Computed values

| Formula | Space group | System | Functional | Remark | Result | expt. |
|---|---|---|---|---|---|---|
| CuAsTe | #31 | - | SevenNet-0 (machine-learned potential) | - | atomic volume 21.2 A^3/atom | - |
| HfTiInN | #164 | - | MACE-MPA-0 (machine-learned potential) | - | single-crystal elastic constant C44 75.53 GPa; Poisson's ratio (Voigt–Reuss–Hill average) 0.276; polycrystalline longitudinal sound velocity 5.192 km/s; isotropic aggregate V_S 2.888 km/s; Debye temperature from elastic constants 382.1 K | - |
| anti-ThCr2Si2-type Gd2BiO2 | - | uniaxial strain ε = +1% along [001] | HSE06 | - | density of states within about 0.2 eV of the Fermi energy 0.106 states/eV per atom; near-E_F spin polarization -1.49 %; maximum spin magnetic moment on a single atom 6.933 μB; E_strain 0.620 meV atom⁻¹; uniaxial stress (tension positive) 0.971 GPa | - |
| TaSbO5 | P4/n | - | HSE06 | - | formation energy per atom -2.02 eV atom⁻¹ | - |
| silver mercury iodide | #111 | - | GGA-PBEsol | - | atomic volume 36.2 A^3/atom | volume = 36.41 Å³/atom (diffraction) |
| TiRhCuSi2 | #119 | - | r²SCAN | - | density of states within about 0.2 eV of the Fermi energy 0.424 states/eV per atom; directionally averaged bare plasma frequency 2.997 eV; ω_p (basal plane) 2.942 eV; c-axis Drude plasma frequency 3.104 eV; direction-averaged resistivity scaling figure of merit (ρ_0λ) 19.45 10⁻¹⁶ Ω m²; basal-plane resistivity scaling figure of merit (ρ_0λ) 18.67 10⁻¹⁶ Ω m² | - |
| NaInS2 | #160 | - | MS2 | - | computed E_g 2.28 eV | NaInS2 (R-3m): band gap = 2.3 eV |
| In4Al2AsPSb4 | #5 | under 3 GPa pressure | r²SCAN | - | atomic volume 28.8 A^3/atom | - |
| KB3S5 | #1 | uniaxial strain ε = -2.4% along [010] | GW (G₀W₀@HSE06) | - | computed E_g^dir 4.631 eV | - |
| Cs2HgGeSe4 | #82 | - | r²SCAN | - | formation energy per atom -0.84 eV atom⁻¹ | - |
| SrMoF6 | #149 | - | HSE06 | without LO-TO splitting | highest optical phonon frequency at Γ 622 cm⁻¹ | - |
| GaGeBi | R-3m | - | GGA-PBEsol | - | density of states within about 0.2 eV of the Fermi energy 0.185 states/eV per atom; G_H 20.85 GPa; Hill-averaged Young's modulus 54.50 GPa; single-crystal elastic constant C11 73.34 GPa; single-crystal elastic constant C12 34.90 GPa; single-crystal elastic constant C13 29.36 GPa | - |
| α-cristobalite SiO2 | P41212 | +0.5% biaxial strain in the (001) plane | DD-RSH-CAM | - | computed E_g 10.82 eV | unstrained SiO2 (phase not stated): band gap = 9.0 eV (indirect) |
| Mg2Zn3S2Se3 | #160 | - | GGA-PBEsol | - | atomic volume 22.5 A^3/atom | - |
| RbP3 | #140 | - | OFR2 | - | atomic volume 32.0 A^3/atom | - |
| TiGaAl | P-6m2 | - | LDA | - | density of states within about 0.2 eV of the Fermi energy 1.013 states/eV per atom; mean Fermi velocity ⟨v_F⟩ 2.435 10⁵ m/s | - |
| Ga3Al2AsSb4 | #44 | uniaxial strain ε = +0.75% along [010] | r²SCAN | without LO-TO splitting | highest optical phonon frequency at Γ 344 cm⁻¹ | - |
| FeCoSn2Si2 | #5 | - | WC | doubtful: it includes the strain energy of another functional's geometry | formation energy per atom -0.10 eV atom⁻¹ | - |
| MoRuHg | I4mm | - | GGA-PBEsol | - | single-crystal elastic constant C13 134.9 GPa; single-crystal elastic constant C33 225.5 GPa; single-crystal elastic constant C44 78.17 GPa; Poisson's ratio (Voigt–Reuss–Hill average) 0.301; polycrystalline longitudinal sound velocity 4.554 km/s; isotropic aggregate V_S 2.428 km/s | - |
| NaAcSeTe | #160 | - | optB88-vdW | - | atomic volume 33.3 A^3/atom | - |
| Hg4S3Se | #8 | - | r²SCAN | - | mean distance d_avg of the 4 nearest atoms from the Hg site 2.595 angstrom | - |
| InSiS3 | P-31m | -1% biaxial strain in the (0001) plane | HSE06+D3 | - | lowest zone-center optical phonon frequency (negative if imaginary) 57.46 cm⁻¹ | - |
| Ca3BeN2O | #123 | - | GGA-PBEsol | - | formation energy per atom -1.61 eV atom⁻¹ | - |
| PtZn2Cu4 | #139 | - | GGA-PBEsol | - | density of states within about 0.2 eV of the Fermi energy 0.202 states/eV per atom; G_H 65.82 GPa; Hill-averaged Young's modulus 172.1 GPa; single-crystal elastic constant C11 266.4 GPa; single-crystal elastic constant C12 76.01 GPa; single-crystal elastic constant C13 110.3 GPa | - |
| Ca4SeS5 | #8 | lattice parameters set to Ba4SeS5 values | DD-PBE0 | doubtful: a control may not isolate what it is meant to, or may not be quite as described | computed E_g^dir 3.179 eV | - |
| Be2Al2Si2P5N | #1 | uniaxial strain ε = -3.6% along [100] | r²SCAN | - | unit-cell edge length a 5.944 angstrom; unit-cell edge length b 6.170 angstrom; lattice constant c 6.758 angstrom; crystal density 2.628 g cm⁻³; average nearest-neighbor distance 2.026 angstrom; shortest N–neighbor distance in the first coordination shell 1.833 angstrom | - |
| NbCd3 | #221 | - | N12 | - | density of states within about 0.2 eV of the Fermi energy 0.455 states/eV per atom; mean Fermi velocity ⟨v_F⟩ 4.520 10⁵ m/s | - |
| V5Mo | P-3m1 | -1.2% biaxial strain in the (0001) plane | HISS | doubtful: it relaxed to a cell whose proportions differ from the given one's by over 8% | lowest zone-center optical phonon frequency (negative if imaginary) 94.25 cm⁻¹ | - |
| Pb2GeSi2 | #166 | lattice parameters set to Sn2GeSi2 values | HSE06 | doubtful: a control may not isolate what it is meant to, or may not be quite as described | density of states within about 0.2 eV of the Fermi energy 0.181 states/eV per atom | - |
| SnCl3 | C2/m | - | SOGGA11-X | - | computed E_g^dir 5.564 eV | - |
| NaPt2Te3 | #166 | - | PET-OMAD-S+D3(BJ) (machine-learned potential) | doubtful: it relaxed to a cell whose proportions differ from the given one's by over 8% | G_H 9.90 GPa; Hill-averaged Young's modulus 27.87 GPa; single-crystal elastic constant C11 79.65 GPa; single-crystal elastic constant C12 44.86 GPa; single-crystal elastic constant C13 39.90 GPa; single-crystal elastic constant C33 56.01 GPa | - |
| NaZn2AlTe4 | #121 | - | HSE06 | - | computed E_g^dir 2.102 eV; harmonic mean of the directional hole effective masses 0.362 m0; G_H 13.89 GPa; Hill-averaged Young's modulus 37.16 GPa; single-crystal elastic constant C11 52.81 GPa; single-crystal elastic constant C12 30.35 GPa | - |